DFT results

crystal; space group; theory; remark; formation energy per atom [eV atom⁻¹]; measured
rhombohedral BaSr2TiWO8; R3m; revPBE; doubtful: it includes the strain energy of another functional's geometry; -2.64; -
GeCSn6; Cm; PET-OMat-S (machine-learned potential); -; 0.39; -
cubic BaSrRu2O6; Fm-3m; PBEsol; -; -1.85; -
KLaSn2O6; P4/mmm; PBEsol; -; -2.24; -
orthorhombic BAlNAs; Pmc21; PBEsol; -; -0.47; -
WRe3O12; Pmm2; vdW-DF-cx; doubtful: it includes the strain energy of another functional's geometry; -1.77; -
trigonal NbWSe3Te; P3m1; r2SCAN+rVV10; -; -0.64; -
orthorhombic TiTa2NbAl8; Imm2; PBEsol; -; -0.31; -
B2 IrGa; -; r2SCAN; -; -0.45; formation enthalpy = -86.6 kJ/mol (give or take 0.019, by direct synthesis calorimetry)
monoclinic InGaAlP3; Cm; PBEsol; -; -0.38; -
monoclinic InB5P6; Cm; r2SCAN; -; -0.15; -
monoclinic HfWO4; Pc; PBE; -; -2.49; -
monoclinic ordered Si0.5Ge2.5P4; Pm; LDA; -; 0.21; -
orthorhombic MnFePtNi; Pmmm; LDA; doubtful: it includes the strain energy of another functional's geometry; 0.07; -
tetragonal CrFeCo3Cu3; P-4m2; MACE-MPA-0 (machine-learned potential); -; 0.17; -
fluorite-type SiO2; Fm-3m; PBE; doubtful: it includes the strain energy of another functional's geometry; -1.46; SiO2 (low quartz (α), P3121): formation enthalpy = -910.7 kJ/mol (298 K)
Mn6CuAlC2; P4/mmm; PBEsol; -; -0.08; -
tetragonal Sc2BN3; P4/mmm; PET-MAD-S 1.6 (machine-learned potential); -; -0.87; -
VNbSe4; P21/c; r2SCAN+D3(BJ)-ATM; doubtful: it includes the strain energy of another functional's geometry; -0.81; -
CaAgNiP2; I-4m2; PBEsol; -; -0.59; -
rhombohedral Hf4VCN4; R3m; PBEsol; -; -1.62; -
Ca2ScNbO6; P4/mmm; BLYP; doubtful: it includes the strain energy of another functional's geometry; -3.12; -
Co2PtNiAs2; P-62m; LDA; doubtful: it includes the strain energy of another functional's geometry; -0.02; -
tetragonal GeSb2Te4 (GST124); I-4m2; LDA; doubtful: it includes the strain energy of another functional's geometry; 0.00; GeSb2Te4 (phase not stated): formation enthalpy = -92 kJ/mol